Formula; Symmetry; System; Theory; Remark; Result; measured
B4GaP5; Cm, monoclinic; -; GGA-PBEsol; -; average electron effective mass 0.30 m_0; -
AlCo2Rh; Immm, orthorhombic; -; PET-OMat-S (machine-learned potential); -; "G_Hill 78.58 GPa; Hill-averaged Young's modulus 206.4 GPa; Voigt-Reuss-Hill Poisson ratio ν_VRH 0.313; longitudinal wave speed cL in a polycrystal 5.905 km/s; shear sound speed (polycrystalline) 3.078 km/s; Debye temperature from elastic wave velocities 443.0 K"; -
ordered Ga0.25Al0.75As; Amm2, orthorhombic; under biaxial strain of +2.4% in the (100) plane; PW91; -; calculated smallest valence-to-conduction band gap at the same k-point 0.796 eV; unstrained Ga0.25Al0.75As (alloy, F-43m): smallest direct gap 2.42 eV (300 K, Schottky barrier photoresponse)
In3GaTe2Se2; P3m1; +1.6% uniaxial strain along [11-20]; PBE+D3(BJ); -; "a 4.122 Å; c 16.85 Å; D_calc 5.484 g/cc; average nearest-neighbour interatomic distance 2.709 Å; shortest Se nearest-neighbour distance 2.580 Å; d_max from Se to its first coordination shell 2.689 Å"; -
Sn3Si7; R3m; -2.4% biaxial strain in the (0001) plane, other dimensions held; GGA-PBEsol; -; "energy relative to the unstrained structure 15.46 meV atom⁻¹; average in-plane stress (tensile positive) -4.461 GPa"; -
Al2AsGa2P3; Pm, monoclinic; +0.8% [100] uniaxial strain; GFN1-xTB (tight binding); -; "energy relative to the unstrained structure 0.563 meV atom⁻¹; axial stress under uniaxial loading (tensile positive) 0.997 GPa"; -
sodium bromide (NaBr); Pm-3m, cubic; in the unit cell of NaCl; r²SCAN; -; average electron effective mass 0.30 m_0; -
ordered Cd0.25Zn0.75S; P3m1, trigonal; -; r²SCAN; without LO-TO splitting; ω_max(Γ) 344 cm^-1; -
GeHgSb2; R3m, rhombohedral; +0.8% [0001] uniaxial strain; MACE-MPA-0 (machine-learned potential); -; "energy relative to the unstrained structure 0.233 meV atom⁻¹; axial stress under uniaxial loading (tensile positive) 0.282 GPa"; -
corundum (aluminum(III) oxide); -; under biaxial strain of -1.2% in the (0001) plane; LDA; doubtful; directionally averaged hole effective mass (harmonic mean) 1.273 m_0; -
ordered BiTe0.5Se0.5; P3m1, trigonal; -4.5% [1-100] uniaxial strain; PBE+D3(BJ); -; "energy relative to the unstrained structure 10.16 meV atom⁻¹; axial stress under uniaxial loading (tensile positive) -2.090 GPa"; -
K2NiF4-type SRO214; -; under biaxial strain of -3% in the (001) plane; GGA-PBEsol; -; "a 3.716 Å; c 12.91 Å; D_calc 6.341 g/cc; average nearest-neighbour interatomic distance 2.092 Å; shortest Sr nearest-neighbour distance 2.443 Å; d_max from Sr to its first coordination shell 2.671 Å"; "unstrained Sr2RuO4 (I4/mmm): a = 3.86, c = 12.729 Å (100 K, diffraction); unstrained Sr2RuO4 (K2NiF4 type, I4/mmm): density 5.911 g/cm³"
ordered Ge0.3Si0.7; Imm2, orthorhombic; under biaxial strain of -0.8% in the (001) plane; GFN1-xTB (tight binding); doubtful: the gap is so narrow that the bands may be inverted; average electron effective mass 0.40 m_0; -
Pt3NiSi4; Pm; -; SevenNet-0 (machine-learned potential); -; E_f -0.6 eV per atom; -
Mn5Ga3; P63/mcm; -; PET-OMat-S (machine-learned potential); -; "G_Hill 40.80 GPa; Hill-averaged Young's modulus 103.7 GPa; elastic constant C11 160.4 GPa; elastic constant C12 100.4 GPa; elastic constant C13 12.05 GPa; elastic constant C33 136.0 GPa"; -
Cl4CuHg; P-4m2, tetragonal; -; PBE+D3(BJ); doubtful; "electronic density of states near the Fermi level (within about 0.2 eV) 0.345 states/eV per atom; spin polarisation of the electronic states near the Fermi level -58.36 %; largest on-site spin moment 0.507 Bohr magnetons"; -